Calculated properties

* zinc-blende AlP, (1 1 0) face, 9.7 Å slab: WC theoretical bandgap energy 0.94 eV; vs experimental value: bulk AlP (F-43m): band gap = 2.45 eV (300 K, indirect absorption edge)
* Mo4S6TeSe [Cm, monoclinic], neutral molybdenum-site vacancy (V_Mo) (site 4 of 4), 24-atom supercell, elemental reference states: r2SCAN+rVV10 (remark: doubtful: it includes the strain energy of another functional's geometry) formation energy E_f 5.01 eV